DFT results

- Al4SnFe5 (P4/mmm, no. 123): DFT (PBEsol) net magnetization 0.26 μB per atom
- FeTi2ScO6 (R3, no. 146): MS0 net magnetization 0.50 μB per atom
- MnAs2O6 (P-31m, no. 162), spins parallel: PBE0 net magnetization 0.56 μB per atom
- Mn5SeTe4 (I-4m2, no. 119): DFT (LDA) (remark: not the ground state) net magnetization 2.49 μB per atom
- NiCoFe5 (Cm, no. 8), -1.5% biaxial strain in the (100) plane: optB88-vdW net magnetization 2.20 μB per atom
- CuNiCo4 (P-6, no. 174): HSEsol net magnetization 1.44 μB per atom
- CrNaSe2 (P-3m1, no. 164): WC net magnetization 0.75 μB per atom; vs observed: CrNaSe2 (R-3m): saturation moment per atom = 0.75 μB (single crystal, in a saturating field, 2 K, SQUID magnetometry)
- Cu3BiO4 (I-42m): DFT (r2SCAN) net magnetization 0.12 μB per atom
- C1b MnNiSb, +2.25% biaxial strain in the (001) plane: DFT (r2SCAN) net magnetization 1.35 μB per atom; vs observed: unstrained MnNiSb (C1_b half-Heusler, F-43m): saturation moment per atom = 1.33 μB
- Cu4Ag3InCo2 (Amm2, no. 38): DFT (r2SCAN) net magnetization 0.36 μB per atom
- InMn2Rh3 (P4/mmm): LDA (VWN) net magnetization 1.37 μB per atom
- Ni5Lu (P6/mmm, no. 191), +3% uniaxial strain along [0001]: hybrid DFT (HSE06) (remark: doubtful: the run may have ended in a false, metastable or unconverged electronic or spin state) net magnetization 0.36 μB per atom
- Hf2UO6 (C2/m, no. 12): PBEsol+SOC net magnetization 0.18 μB per atom
- VNiO4 (P2/c, no. 13), -2.25% uniaxial strain along [010], other dimensions held: hybrid DFT (HSE06) net magnetization 0.17 μB per atom
- Mo3InO9 (P6mm), +3.6% uniaxial strain along [0001], other dimensions held: DFT (PBEsol) net magnetization 0.06 μB per atom
- NiNb7 (Im-3m, no. 229), on the lattice of V7Ni: BEEF-vdW net magnetization 0.00 μB per atom